Computed values

Formula & Space group & Case & Method & Remark & Result & measured \\
\hline
SrMg$_{30}$B$_{42}$ & #189 & - & DFT-r2SCAN & - & density 2.40 g/cm³; energy above competing phases 41 meV/atom; cohesive energy 4.43 eV/atom; states at Fermi level 0.26 per eV per atom & - \\
ScIrAl$_{2}$ & #225 & - & r2SCAN+rVV10 & - & bulk modulus 158 GPa & - \\
MnGa & #166 & - & DFT-r2SCAN & - & density 7.10 g/cm³; energy above competing phases 67 meV/atom; cohesive energy 3.20 eV/atom; states at Fermi level 0.54 per eV per atom & - \\
Fe$_{2}$B & #189 & - & DFT-r2SCAN & - & volume 9.2 Å³ per atom & Fe2B (I4/mcm): volume 9.24 Å³/atom (diffraction) \\
4H-SiC & P63mc & - & r2SCAN+rVV10 & - & formation energy -0.32 eV per atom & formation enthalpy -66.6 kJ/mol, or -0.345 eV/atom (4H) \\
Li$_{3}$Zn$_{4}$NbSe$_{4}$S$_{4}$ & #81 & - & DFT-r2SCAN & - & shear modulus 18 GPa; Young's modulus 47 GPa & - \\
Ba21P4S14 & C2/m & - & r2SCAN+rVV10 & - & volume 36.7 Å³ per atom & - \\
Cs3BiO & P31 & (10-10) surface & r2SCAN+rVV10 & may be polar & surface energy 0.32 J/m² & - \\
Pd$_{2}$Cu$_{3}$Hg$_{2}$ & #63 & - & DFT-r2SCAN & - & volume 15.2 Å³ per atom & - \\
wolframite-type InVO4 & P2/c & - & an optimally tuned hybrid with spin-orbit coupling & - & computed band gap 3.07 eV & - \\
trigonal Y$_{2}$O$_{2}$S & - & - & DFT-HSE06 & - & computed least direct gap 4.41 eV; computed band gap with spin-orbit coupling 4.12 eV & band gap 4.7 eV \\
Si-I & - & (100) slab & r2SCAN+rVV10 & - & semilocal electron affinity 4.44 eV; semilocal ionisation energy 5.17 eV & electron affinity 3.83 eV ((100) face, angle-resolved UPS), ionisation energy 5.3 eV (diamond, single crystal, (100) face, clean 2x1 reconstructed surface) \\